DFT results

* monoclinic KZn4(BO3)3 (space group P2/c): r2SCAN meta-GGA volume 13 Å³ per atom [experiment: volume = 12.70 Å³/atom (diffraction)]
* ceria (CeO2) (space group Fm-3m): r2SCAN+D3 volume 13 Å³ per atom [experiment: volume = 13.18 Å³/atom (298 K, diffraction)]
* ZrGeTe4 (space group Cmc21): r2SCAN meta-GGA volume 31 Å³ per atom [experiment: volume = 29.04 Å³/atom (150 K, diffraction)]
* wurtz-stannite Cu2MgSiS4: HSE06+D3 volume 18 Å³ per atom [experiment: volume = 18.83 Å³/atom (293 K, diffraction)]
* beta-gallium monosulfide (space group P63/mmc): DFT (PBEsol) volume 22 Å³ per atom [experiment: volume = 21.57 Å³/atom (diffraction)]
* wurtzite-derived beryllium silicon nitride: r2SCAN, Reuss's bound at 300 K bulk modulus B_0 227 GPa
* rhombohedral Ag5IO6 (pentasilver orthoperiodate) (space group R-3c): revPBE+D3 volume 14 Å³ per atom [experiment: volume = 13.63 Å³/atom (diffraction)]
* zinc blende boron monophosphide: r2SCAN meta-GGA theoretical E_g^dir 3.60 eV [experiment: BP (F-43m): smallest direct gap = 4.25 eV (film, photo- and electroreflectance)]